First-principles data

At the DFT (r2SCAN) level, GaZnPS [Pmm2, orthorhombic] shows a density of 4.10 g/cm³, an energy above competing phases of 87 meV/atom and a cohesive energy of 3.33 eV/atom.
According to r2SCAN+rVV10, DySb3Se4S2 [P21/m] (remark: 4f levels left out) has a computed least direct gap of 1.02 eV.
According to r2SCAN+D4, SbTe [R-3m] has a density of 6.78 g/cm³, an energy above competing phases of 141 meV/atom and a states at Fermi level of 0.54 per eV per atom.
At the DFT (r2SCAN) level, Y5Ir3 [P4/ncc] shows a density of 8.97 g/cm³, an energy above competing phases of -34 meV/atom, a cohesive energy of 6.08 eV/atom and a states at Fermi level of 0.64 per eV per atom.
According to G0W0 with spin-orbit coupling, Na2BiSbSe4 [P21/c] has a computed band gap of 1.42 eV.
At the hybrid DFT (HSE06) level, Cs4Si4Te3Se7 [P213, cubic] shows a computed least direct gap of 2.65 eV.
At the DFT (r2SCAN) level, NiGaGe [F-43m] shows a least Grüneisen parameter of a zone-centre line above 50 cm⁻¹ of 2.20, a highest zone-centre line's Grüneisen parameter of 2.30, a highest zone-centre line's slope with pressure of 4.34 cm⁻¹ per GPa, a highest vibration at Γ, without the longitudinal shift of 224 cm⁻¹, a highest Raman-active line's slope with pressure of 4.34 cm⁻¹ per GPa and a bulk modulus under hydrostatic pressure of 118 GPa.
At the DFT (r2SCAN) level, Al20Rh5YSr4Si10 [P4/m, tetragonal] shows a bulk modulus of 98 GPa.
At the derived from AMSET without the carriers' screening of phonons (r2SCAN's bands fitted to HSE06's, with spin-orbit coupling), and from the phonons' Boltzmann equation (r2SCAN) level, magnesium cadmium oxide (Mg2CdO3) [P-3m1, trigonal] shows a peak figure of merit with electrons at 900 K for the lattice scaled from 300 K of 0.050.
At the DFT (r2SCAN) level, titanium technetium silicide (TiTc2Si) [Fm-3m, cubic] shows a density of 8.22 g/cm³, an energy above competing phases of 110 meV/atom, a cohesive energy of 6.06 eV/atom and a states at Fermi level of 0.95 per eV per atom.
At the HSE06+D3 level, OI-titanium(IV) oxide shows a volume of 8.9 Å³ per atom. When TiO2 (P42/mnm) is measured, the volume is 10.39 Å³/atom (diffraction).
According to linear response in r2SCAN, CsCl-type MgLa (spin-orbit: if heavy) has an electron-phonon coupling λ in r2SCAN, with any correction for spin-orbit coupling of 0.62.
According to HSEsol, BN [P42/mcm] has an energy of formation of -0.48 eV per atom. Experimentally, BN (hexagonal (h-BN), P63/mmc) has a formation enthalpy of -250.91 kJ/mol (298 K).
According to r2SCAN+rVV10, hafnium zirconium bromide (HfZrBr8) [P2, monoclinic] has a volume of 31.9 Å³ per atom.
According to DFT (r2SCAN), the Zn-Al compound ZnAl [I41md, tetragonal] has a density of 4.71 g/cm³, an energy above competing phases of 78 meV/atom, a cohesive energy of 2.45 eV/atom and a states at Fermi level of 0.27 per eV per atom.
According to the Boltzmann equation for a metal (r2SCAN, scaled by Ziman's formula, with PBEsol's spin-orbit correction), the Ta-Ru compound Ta3Ru2 [R-3m, rhombohedral] (spin-orbit: if heavy) has a phonon-limited resistivity at 77 K by Ziman's formula in r2SCAN, with any correction for spin-orbit coupling of 20.74 μΩ cm.